Computed values

Compound; Symmetry; Functional; Birefringence; Refractive index; measured
F2 Hg1 O2 P1; P-1; r2SCAN, of the electrons alone; 0.284; 1.687; -
SrSb2S4; R-3m; r2SCAN, of the electrons alone, at long wavelengths; 0.738; 3.115; -
Be2 Cl6 Mg1; P2_1/c; r2SCAN, of the electrons alone, at long wavelengths; 0.082; 1.672; -
RbInTe2; I4/mcm; r2SCAN, of the electrons alone; 0.431; 2.537; -
F3 K3 O4 Ti2; Fmm2; r2SCAN, of the electrons alone, at long wavelengths; 0.439; 1.878; -
Cs1 N3; C2/m; r2SCAN, of the electrons alone, at long wavelengths; 0.368; 1.655; -
defect chalcopyrite HgIn2Te4; -; r2SCAN, of the electrons alone, at long wavelengths; 0.027; 3.117; -
Cl2 I1 K1; P4/mmm; r2SCAN, of the electrons alone, at long wavelengths; 0.765; 1.824; -
Ca1 P2 Th1; R-3m; r2SCAN, of the electrons alone, at long wavelengths; 0.283; 3.370; -
O3 W1; R3c; r2SCAN, of the electrons alone; 0.102; 2.351; O3 W1 (P21/c): size of the birefringence = 0.42 (single crystal, 298 K, maximum birefringence, modified Chaulnes method), refractive index = 2.3
Ba3 O6 W1; P2_1/c; HSE06, of the electrons alone, at long wavelengths; 0.022; 1.989; -
Ba1 Bi1 F1 S2; P2_1/m; r2SCAN, of the electrons alone, at long wavelengths; 0.818; 2.654; -
Al1 C2 N4 Na1; C2/m; r2SCAN, of the electrons alone; 0.546; 1.777; -
Ca3 Mo1 O6; P2_1/c; HSE06, of the electrons alone, at long wavelengths; 0.039; 2.016; -
Bi1 Na1 Se2; I4_1/amd; r2SCAN, of the electrons alone, at long wavelengths; 1.875; 4.471; -
Be2 K2 S4 Te1; Cmcm; r2SCAN, of the electrons alone, at long wavelengths; 0.763; 2.280; -
F3 I1 Pb2; P4/nmm; r2SCAN, of the electrons alone, at long wavelengths; 0.272; 2.130; -
F2 H12 Mg7; C2/m; HSE06, of the electrons alone, at long wavelengths; 0.050; 1.790; -
R-Nb2O5; C2/m; r2SCAN, of the electrons alone; 0.086; 2.181; Nb2O5 (B, C2/c): refractive index = 2.64 (at 632.8 nm)
2H-MoSe2; P63/mmc; r2SCAN, of the electrons alone, at long wavelengths; 1.456; 3.576; size of the birefringence = 1.44 (layered, uniaxial, at 1550 nm, optically negative, spectroscopic ellipsometry), refractive index = 4.93 (2H, at 590 nm, Kramers-Kronig reflectivity)
Ba2 Cl4 I2 Zn1; Fmm2; r2SCAN, of the electrons alone, at long wavelengths; 0.035; 1.877; -
demicheleite-(I) (BiSI); Pnma; r2SCAN, of the electrons alone; 0.648; 2.943; -
beta-SrCN2; R-3m; HSE06, of the electrons alone, at long wavelengths; 0.409; 1.715; -
RbAg2Sc3Te6; C2/m; r2SCAN, of the electrons alone, at long wavelengths; 0.217; 3.080; -